Computed values

## BaF2 (P4/nmm), -1.5% uniaxial strain along [110]
DFT (r2SCAN) results
calculated band gap: 7.0 eV
experimental value: unstrained BaF2 (Fm-3m): band gap = 10.6 eV (probably a direct gap, at 298 K, by two-photon absorption)